In experiments on TlBiS2 (R-3m), a = 4.15 Å (rhombohedral, hexagonal axes). At the OFR2 level, TlBiS2 (thallium bismuth sulfide) in #166 shows an a-axis lattice constant of 4.087 Å and a unit cell dimension c of 21.977 Å.

In experiments on ReB2 (P63/mmc), the shear modulus is 273 GPa (hexagonal ReB2 type, 295 K, resonant ultrasound spectroscopy), the Young's modulus is 661 GPa (hexagonal ReB2 type, 295 K, resonant ultrasound spectroscopy), the Poisson's ratio is 0.21 (hexagonal ReB2 type, 295 K, resonant ultrasound spectroscopy), the C11 is 674 GPa (hexagonal ReB2 type, 295 K, resonant ultrasound spectroscopy), the C12 is 192 GPa (hexagonal ReB2 type, 295 K, resonant ultrasound spectroscopy) and the C13 is 185 GPa (295 K, resonant ultrasound spectroscopy). At the PBE0 level, hexagonal ReB2 shows a rigidity modulus μ of the isotropic aggregate of 301 GPa, an isotropic modulus of elasticity E of 712 GPa, a polycrystalline Poisson's ratio ν of 0.181, a second-order elastic constant C11 of 700 GPa, a second-order elastic constant C12 of 184 GPa and a second-order elastic constant C13 of 125 GPa.